Calculated properties

According to DFT-r2SCAN, hexagonal KGe3TaO9 (#188) has a cell volume per atom of 15 Å³ per atom. In experiments on KGe3TaO9 (P-6c2), the volume is 15.25 Å³/atom (diffraction).
According to r²SCAN+rVV10, orthorhombic Ag2Nb2MoO8F2 (#39) has a cell volume per atom of 12 Å³ per atom.
According to DFT-r2SCAN, tetragonal CuMg8Zn6AlSe16 (#121) has a cell volume per atom of 24 Å³ per atom.
At the DFT-r2SCAN level, Ti5Ge2Ta2N10 (P-3m1) shows a cell volume per atom of 10 Å³ per atom.
According to DFT-r2SCAN, rhombohedral Zr6Ru6OsAl (#148) has a cell volume per atom of 17 Å³ per atom.
At the DFT-r2SCAN level, monoclinic TiW2O6 (#14) shows a cell volume per atom of 11 Å³ per atom.
At the DFT-r2SCAN level, BeAlVO4 (P4122) shows a cell volume per atom of 9 Å³ per atom.
According to r²SCAN+D4, monoclinic Ta2Nb11Te26 (#15) has a cell volume per atom of 29 Å³ per atom.
According to r²SCANh, monoclinic NaSr3GaAs2Te2 (#14) has a cell volume per atom of 31 Å³ per atom.
According to DFT-r2SCAN, pyrochlore Ca2Sb2O7 has a cell volume per atom of 13 Å³ per atom. As measured, it has a volume of 12.27 Å³/atom (diffraction).
According to r²SCAN+rVV10, Hf2In2N (P-3m1) has a cell volume per atom of 18 Å³ per atom.
At the r²SCAN+rVV10 level, monoclinic Ba4AgI3 (#13) shows a cell volume per atom of 42 Å³ per atom.
At the DFT-r2SCAN level, tetragonal Ti4WGe5Sb5 (#85) shows a cell volume per atom of 19 Å³ per atom.
At the DFT-PBEsol level, monoclinic Dy2Ru2GaSi3 (#11) shows a cell volume per atom of 17 Å³ per atom.
According to r²SCAN+rVV10, monoclinic Hg4GeTe5 (#4) has a cell volume per atom of 35 Å³ per atom.
According to r²SCAN+rVV10, cubic Ba2AgBiO6 (#225) has a cell volume per atom of 15 Å³ per atom.
According to HSE06+D3, CuSbAs2 (I-42d) has a cell volume per atom of 23 Å³ per atom.
According to DFT-r2SCAN, RbAgTe (Pmma) has a cell volume per atom of 38 Å³ per atom.
According to vdW-DF-cx, monoclinic PaTe3 (#11) has a cell volume per atom of 31 Å³ per atom.
According to r²SCAN+rVV10, Bi2Cr3O12 (C2/c) has a cell volume per atom of 13 Å³ per atom.
At the r²SCAN+rVV10 level, hexagonal CsTaSe3 (#186) shows a cell volume per atom of 30 Å³ per atom.
At the DFT-HSE06 level, orthorhombic Mg3Co2Sc2O8 (#69) shows a cell volume per atom of 10 Å³ per atom.
According to r²SCAN+rVV10, half-Heusler TiCoSb (#216) has a cell volume per atom of 17 Å³ per atom.
At the DFT-r2SCAN level, hexagonal MnSn (#194) shows a cell volume per atom of 21 Å³ per atom.
According to HSEsol, spinel CdAl2S4 (Fd-3m) has a cell volume per atom of 19 Å³ per atom. In the lab, CdAl2S4 (I-4) shows a volume of 22.82 Å³/atom (diffraction).
At the r²SCAN+rVV10 level, CsNd8Co8Si8 (Cmmm) shows a cell volume per atom of 24 Å³ per atom.
At the DFT-r2SCAN level, rhombohedral GaSn4Bi (#166) (spin polarization neglected) shows a cell volume per atom of 34 Å³ per atom.
At the r²SCAN+rVV10 level, monoclinic Ag12Cd6Sn4MoSiTe12Se12 (#5) shows a cell volume per atom of 30 Å³ per atom.
At the DFT-r2SCAN level, monoclinic Ni7Pd3 (#12) shows a cell volume per atom of 12 Å³ per atom.
According to r²SCAN+rVV10, tetragonal Sr2In2Ta3O10 (#139) has a cell volume per atom of 16 Å³ per atom.
At the r²SCAN+rVV10 level, monoclinic Ta43Se7S10 (#12) shows a cell volume per atom of 18 Å³ per atom.
According to DFT-r2SCAN, rhombohedral Sc3FeCo8 (#160) has a cell volume per atom of 13 Å³ per atom.